1. vacancy-ordered double perovskite Rb2PtCl6: rev-vdW-DF2 mean atomic volume 27.0 Å^3/atom; vs expt.: volume 26.82 Å³/atom (diffraction)
2. Li$_2$ZnSnS$_4$ in I-42m, tetragonal, uniaxial [100] strain of +1.5%: DFT (LDA) mean atomic volume 20.1 Å^3/atom
3. HfZrC$_2$ in P4/mmm, tetragonal: DFT-PBE mean atomic volume 12.8 Å^3/atom
4. cubic perovskite SrNbO3 in Pm-3m, +1% biaxial strain in the (001) plane: DFT-r2SCAN mean atomic volume 13.4 Å^3/atom; vs expt.: unstrained SrNbO3 (Pnma): volume 13.07 Å³/atom (diffraction)